Within HISS, HgMn3Se3Te (space group P3m1, No. 156) (spins ferromagnetic) is found to have a maximum spin magnetic moment on a single atom of 4.658 μ_B.
SrBiFeNbO6 (space group R3, No. 146) was studied in mBEEF, where its maximum spin magnetic moment on a single atom equals 3.649 μ_B.
Within mBEEF, the manganese selenide MnSe (space group P6_3/mmc, No. 194) (spins up-down-up-down) (remark: doubtful: it relaxed to a cell whose proportions differ from the given one's by over 8%) is found to have a maximum spin magnetic moment on a single atom of 4.381 μ_B and an energy difference ΔE with respect to the FM-initialised solution of -151.4 meV per Mn atom.
Within HSE12s, the hafnium zirconium vanadium sulfide HfZrVS6 (space group R3, No. 146) is found to have a maximum spin magnetic moment on a single atom of 1.754 μ_B.
Ba2Fe2O5 (space group P4/mmm) (spins 90° spiral) was studied in HSE, where its maximum spin magnetic moment on a single atom equals 3.825 μ_B. Experimentally, BaFeO2.5 (monoclinic vacancy-ordered perovskite, P21/c) has an ordered moment of 3.8 μB (for Fe, 300 K, neutron powder diffraction).
Within GGA-PBEsol, spinel CoFe2O4 (space group Fd-3m, No. 227) is found to have a maximum spin magnetic moment on a single atom of 2.193 μ_B.
Within MS-PBEl, ScFeCr2O6 (space group R3) (remark: not the ground state) is found to have a maximum spin magnetic moment on a single atom of 4.130 μ_B.
the yttrium chromium aluminum oxide Y2CrAlO6 (space group P4/mmm, No. 123) was studied in AM05 (remark: not the ground state), where its maximum spin magnetic moment on a single atom equals 2.602 μ_B.
the francium chromium sulfide FrCrS2 (space group R-3m, No. 166) (spins parallel) was studied in TASK, where its maximum spin magnetic moment on a single atom equals 3.399 μ_B.
Within PBEsol+SOC, intermetallic CoRh (space group P4/nmm, No. 129) is found to have a maximum spin magnetic moment on a single atom of 1.585 μ_B and a max. abs. orbital moment on a single atom of 0.065 μ_B.
U4Te3O4 (space group I4/mmm, No. 139) was studied in PBEsol+SOC, where its maximum spin magnetic moment on a single atom equals 2.072 μ_B and its max. abs. orbital moment on a single atom equals 1.744 μ_B.
the calcium ruthenium oxide CaRuO4 (space group I4_1/amd, No. 141) was studied in DFT-LDA, where its maximum spin magnetic moment on a single atom equals 0.946 μ_B.
Within GGA-PBEsol, Ca2CoTeO6 (space group P21/c) (spins alternating (001) planes) is found to have a maximum spin magnetic moment on a single atom of 2.476 μ_B and an energy relative to the ferromagnetically initialized state of 9.17 meV per Co atom. When Ca2CoTeO6 (P21/c) is measured, the ordered moment is 2.37 μB (for Co, 2.2 K, neutron powder diffraction).
Within MS2, HfVSi4C6 (space group Cm, No. 8) is found to have a maximum spin magnetic moment on a single atom of 0.941 μ_B.
Within DFT-LDA, C6H18Cr2N12 (space group R-3) (at 1 GPa) is found to have a maximum spin magnetic moment on a single atom of 2.921 μ_B.
C10H10FeN4O10 (space group P-1, No. 2) (at 1.5 GPa) was studied in B3LYP, where its maximum spin magnetic moment on a single atom equals 3.571 μ_B.